In$_5$Gd$_3$O$_{12}$ (Ia-3d) | r2SCAN (remark: the magnetic order is undecided) | total magnetic moment per atom 1.05 μ_B/atom
TlPO$_4$(112) slab (Cmcm) | r2SCAN+rVV10 | surface energy 0.87 J m-2
DyNaO$_2$ (C2/c) | r2SCAN | mean atomic volume 13.6 Å3/atom
Rb3Ga2As2 (R-3m), (01-18) surface | r2SCAN+rVV10 | surface energy 0.20 J m-2
Al$_2$Ti$_6$C (P-3m1) | r2SCAN | photon-energy span of the hyperbolic band 0.00 eV | C* value in CIELAB colour space 4 | CIELAB L* 75.8 | CIE a* 4 | b* 0.0 | minimum plasma frequency over polarization directions 1.48 eV
MgAl2O4 spinel (Fd-3m) | r2SCAN+U | incompressibility 201 GPa [expt.: bulk modulus 202 GPa (spinel)]
Ga$_3$MgY (I-4m2), spin-orbit: if heavy | r2SCAN with the coupling to phonons | r2SCAN electronic specific heat coefficient γ, including any spin-orbit correction 9.51 mJ/(mol K²)
TiMnLu$_2$O$_6$ (P2$_1$/c) | r2SCAN+U | formation energy -3.38 eV/atom
Y9Sc2Ga3S21 (R3), temperature: 300 | r2SCAN | max. principal κ$_L$ (300 K, BTE, r2SCAN) 1.87 W/m-K | directionally averaged lattice thermal conductivity κ$_l$ at 300 K for a monoisotopic composition (Peierls–Boltzmann equation, r2SCAN) 1.59 W/m-K | proportion of heat-carrying phonon scattering due to four-phonon interactions in an r2SCAN BTE calculation at 300 K 4.2 % | phonon mean free path at 50% cumulative lattice thermal conductivity at 300 K (BTE, r2SCAN) 54.1 nm | κ$_{ph}$,a (300 K, r2SCAN BTE) 1.46 W/m-K | κ$_L$ along b at 300 K (r2SCAN, phonon BTE) 1.46 W/m-K
Rh$_2$CrTiB$_2$ (P-62m) | r2SCAN | formation energy -0.62 eV/atom
Cd$_3$Se$_2$S (Cmc2$_1$) | HSE06 | theoretical band-gap energy 1.75 eV
Os$_2$CeSi$_2$ (I4/mmm) | PBEsol | incompressibility 181 GPa
hcp Co | Meep, on r2SCAN | extinction ratio of the wire-grid polariser at a wavelength of 365 nm 28.7 dB | optical transmission through the wire-grid polarizer (WGP) at 365 nm 72 %
CsAgSe$_2$O$_8$ (C2/m) | derived from AMSET without the carriers' screening of phonons (r2SCAN's bands fitted to HSE06's, with spin-orbit coupling), and from the phonons' Boltzmann equation (r2SCAN) | maximum n-type thermoelectric figure of merit at 600 K (κ$_L$ scaled from 300 K) 0.295
Ti6CN2 (P42/mnm) | isotropic Eliashberg theory in r2SCAN | superconducting critical temperature T$_c$ (isotropic Migdal–Eliashberg, r2SCAN, with any spin–orbit coupling correction) 0.0 K
ZnCdTe$_2$ (I-42d) | r2SCANh | formation energy -0.61 eV/atom
Cr$_2$CuO$_4$ (I4$_1$/amd) | r2SCANh | maximum on-site magnetic moment 2.40 Bohr magnetons | μ_0M_s 0.00 T | min(E$_{non}$-FM) − E$_{FM}$ -5 meV per magnetic atom [expt.: ordered moment 2.61 μB (for Cr, the total of its ferrimagnetic and antiferromagnetic components, at 2 K, by neutron diffraction, on a powder), saturation moment per atom 0.071 μB (tetragonal spinel (c/a < 1), approximate)]
BeY$_2$O$_4$ (Pnma) | an optimally tuned hybrid (PBE-based) | tuned fraction of short-range exact exchange 27.9 % | spatial spread of the Wannier orbital on which the hybrid functional is tuned 1.21 Å²
Zr$_4$HfN$_5$ (P6$_3$/mmc) | r2SCAN | calculated density 8.51 g/cm³ | energy relative to competing phases 41 meV per atom | E$_{coh}$ per atom 7.23 eV/atom | electronic density of states at the Fermi level N(E$_F$) 0.30 per eV per atom
Lu$_4$LiGe$_4$ (Pnma) | r2SCAN | theoretical band-gap energy 0.00 eV
Cd$_4$MgTeS$_4$ (I-4) | HSE06 | theoretical direct band gap 2.29 eV
PbLa2S4 (I-42d) | r2SCAN+rVV10 | formation energy -2.00 eV/atom
Cu$_3$Ba$_2$O$_5$ (Cmmm) | HSE06 (remark: without scattering by spins) | aa component of the lattice thermal conductivity tensor at 300 K (phonon Boltzmann equation, DFT-HSE06) 6.75 W/m-K | lattice thermal conductivity along the b axis at 300 K from the Boltzmann transport equation with HSE06 5.09 W/m-K | lattice thermal conductivity along the c axis at 300 K (BTE, HSE06) 3.15 W/m-K | κ$_L$,avg (300 K, isotopically pure, BTE, HSE06) 5.02 W/m-K | HSE06 BTE lattice thermal conductivity κ$_L$ in the best-conducting direction at 300 K 6.75 W/m-K
AuCsTe (Pmma) | rev-vdW-DF2 | total magnetic moment per atom 0.00 μ_B/atom
Al$_2$PtHf$_6$ (P-62m) | r2SCAN, from the optical spectrum | free-carrier plasma energy 3.85 eV
AlGa$_7$Sb$_8$ (F-43m) | HSE06 | frequency of the highest optical mode at Γ calculated with the HSE06 hybrid functional, neglecting LO–TO splitting 322 cm-1 | integrated molar absorption coefficient of the strongest IR line at the HSE06 level 1519 km/mol per formula unit | HSE06 total integrated infrared absorption intensity per unit volume 4.32 km/mol per Å³ | HSE06-calculated ratio of the strongest infrared line's strength to the summed strength of all lines 76 % | wavenumber of the most intense infrared band calculated with HSE06 223 cm-1
Nd3AlSe6 (Cmc21) | G₀W₀@r2SCAN (remark: 4f levels left out) | theoretical G0W0 direct quasiparticle gap 3.12 eV
Ga$_2$AgNaO$_4$ (Pc) | HSE06 | total magnetic moment per atom 0.00 μ_B/atom
MoAl$_2$O$_6$ (P4$_2$/mnm) | HSE06 | high-frequency dielectric constant 4.74 | wavenumber of the lowest optical phonon at the Γ point 72 cm-1 | highest zone-centre phonon wavenumber with the longitudinal-optical (LO) correction 897 cm-1
MoTiAs$_2$ (P-3m1) | r2SCAN, with independent particles | imaginary part of the film's refractive index at 365 nm 2.19 | real part of the film's complex refractive index at 365 nm 2.47
AgInSeS (I212121) | r2SCAN+rVV10 | total magnetic moment per atom 0.00 μ_B/atom
CuNa$_2$As (Cmcm) | derived from AMSET without the carriers' screening of phonons (r2SCAN's bands fitted to HSE06's, with spin-orbit coupling), and from the phonons' Boltzmann equation (r2SCAN+rVV10) | maximum n-type thermoelectric figure of merit at 600 K (κ$_L$ scaled from 300 K) 0.594